Computed values

MgPb2S2Se in Immm by DFT (PBE) → formation enthalpy -0.76 eV atom⁻¹
Sr4HfO6 in R-3c by DFT (PBE) → formation enthalpy -2.96 eV atom⁻¹
AgInB2C2 in P-3m1 by PET-OMat-S (machine-learned potential) → formation enthalpy 0.36 eV atom⁻¹
CaLaSn2O6 in R32 by DFT (PBE) → formation enthalpy -2.23 eV atom⁻¹
Th2AlAu3 in P-6m2 by MACE-MPA-0 (machine-learned potential) → formation enthalpy -0.66 eV atom⁻¹
ordered Sn1.5Ge0.5C in P3m1 by AM05 (remark: doubtful: it includes the strain energy of another functional's geometry) → formation enthalpy 0.80 eV atom⁻¹
ditantalum pentoxide in Pbam by DFT (PBE) → formation enthalpy -2.78 eV atom⁻¹ [experimental value: Ta2O5 (phase not stated): formation enthalpy -2060 kJ/mol]
Li2TaSbO6 in R3 by DFT (r2SCAN) (remark: doubtful: it includes the strain energy of another functional's geometry) → formation enthalpy -2.36 eV atom⁻¹
ordered Sn0.375Ge0.625 in Cm by PET-OMAD-S (machine-learned potential) → formation enthalpy 0.07 eV atom⁻¹
tetragonal rutile tin(IV) oxide by DFT (PBEsol) → formation enthalpy -1.74 eV atom⁻¹ [experimental value: formation enthalpy -580.7 kJ/mol (tetragonal, 298 K)]
ordered Zn0.25Cd0.75O in P-43m by r2SCAN+D4 (remark: doubtful: it includes the strain energy of another functional's geometry) → formation enthalpy -1.30 eV atom⁻¹
Ni3Cu3Sn2 in R-3m by DFT (PBE) → formation enthalpy -0.06 eV atom⁻¹
HfMoTiO6 in Imm2 by DFT (PBE) → formation enthalpy -2.56 eV atom⁻¹
GeSb2Se4 in I-4m2 by DFT (r2SCAN) (remark: doubtful: it includes the strain energy of another functional's geometry) → formation enthalpy -0.14 eV atom⁻¹
PbCdSSe in P-6m2 by DFT (PBEsol) (remark: doubtful: it includes the strain energy of another functional's geometry) → formation enthalpy -0.32 eV atom⁻¹
In4TeSe2S in P3m1 by PBE+D3(BJ) → formation enthalpy -0.43 eV atom⁻¹
LaGa6 in Pm-3m by MACE-MPA-0 (machine-learned potential) → formation enthalpy 0.21 eV atom⁻¹
lanthanum sesquioxide in P6/mmm, P-62m before relaxation by PBE+D3(BJ) → formation enthalpy -3.20 eV atom⁻¹ [experimental value: La2O3 (P-3m1): formation enthalpy -1790 kJ/mol (298 K, thermochemical tables)]
Ta2TiMoS8 in Pmm2 by PBE+D3(BJ) → formation enthalpy -1.11 eV atom⁻¹
Nb2SeS in P-6m2 by PET-OMat-S (machine-learned potential) → formation enthalpy -0.72 eV atom⁻¹
CaHgCl3 in R3c by DFT (PBEsol) → formation enthalpy -1.51 eV atom⁻¹
W2VGe2Si4 in C2/m by WC (remark: doubtful: it includes the strain energy of another functional's geometry) → formation enthalpy -0.31 eV atom⁻¹
SnSSe, sheet by DFT (PBE) → formation enthalpy -0.34 eV atom⁻¹
CoVS4 in Cmmm by TPSS (remark: doubtful: it includes the strain energy of another functional's geometry) → formation enthalpy -0.40 eV atom⁻¹